Formula  Space group  Case  Method  Result  lab value
hexagonal cadmium monosulfide  -  +3% uniaxial strain along [11-20], other dimensions held  Stillinger-Weber (force field)  lowest optical phonon frequency at Γ (imaginary shown as negative) 94.71 cm-1  -
CaCdZn  Ima2  -1.5% biaxial strain in the (001) plane  PBE  density of states within about 0.2 eV of the Fermi energy 0.554 states/eV per atom; strain energy Es 3.682 meV per atom; ⟨σ∥⟩ (tension positive) -1.466 GPa  -
Hf2SnSiO8  Cmm2  +0.75% biaxial strain in the (010) plane  PBE  directionally averaged hole effective mass (harmonic mean) 2.020 mₑ; strain energy Es 1.826 meV per atom; ⟨σ∥⟩ (tension positive) 3.724 GPa  -
PbSi5C5Sn  Pm  -  LDA  theoretical energy gap 0.00 eV  -
Al4PAs3  Pmm2  -  PBEsol  cell volume per atom 22.3 Å³ per atom  -
MnCo3 intermetallic  Pm-3m  -  PBEsol  total magnetic moment per atom 0.35 Bohr magnetons per atom  Co0.75Mn0.25 (alloy, Fm-3m): saturation moment per atom = 0.5 μB (magnetisation)
SnSi7 (tin silicide)  P3m1  on the lattice of GeSi7  PBEsol  average nearest-neighbour interatomic distance 2.336 Å; average Sn-site bond length (4 nearest neighbors) 2.482 Å  -
Ni4GeSi3  Pm  -1.2% biaxial strain in the (010) plane  SevenNet-l3i5 (machine-learned potential)  strain energy Es 1.229 meV per atom; ⟨σ∥⟩ (tension positive) -1.345 GPa  -
PbBi2RuO6  Pmm2  at 8 GPa  PBEsol  theoretical energy gap 0.00 eV  -
Ti3CoPd2Ge3 (titanium cobalt palladium germanide)  Amm2  +1% uniaxial strain along [001]  PET-MAD-S 1.6 (machine-learned potential)  cell volume per atom 14.9 Å³ per atom  -
hexagonal tungsten mononitride  P-6m2  +1.5% uniaxial strain along [11-20], other dimensions held  MACE-MPA-0 (machine-learned potential)  lowest optical phonon frequency at Γ (imaginary shown as negative) 447.4 cm-1  -
ScAlSb2 (scandium aluminum antimonide)  P4/mmm  -  SevenNet-l3i5 (machine-learned potential)  elastic constant C44 5.60 GPa; Poisson's ratio from the Hill-averaged bulk and shear moduli 0.361; longitudinal acoustic velocity (polycrystalline average) 3.811 km/s; polycrystalline shear wave velocity 1.778 km/s; θD from elastic constants 203.2 K  -
Hf2ZrVO8  Cmmm  -  r²SCAN  theoretical energy gap 0.48 eV  -
WPtS2Se2  C2/m  -  rVV10  density of states within about 0.2 eV of the Fermi energy 0.482 states/eV per atom  -
V2O5  I4/mmm  at 5 GPa  PBE  cell volume per atom 15.0 Å³ per atom  V2O5 (Pmmn) at ambient pressure: volume = 12.65 Å³/atom (diffraction)
α-elemental tin  Fd-3m  -  PBE  cell volume per atom 37.3 Å³ per atom  volume = 34.19 Å³/atom (diffraction)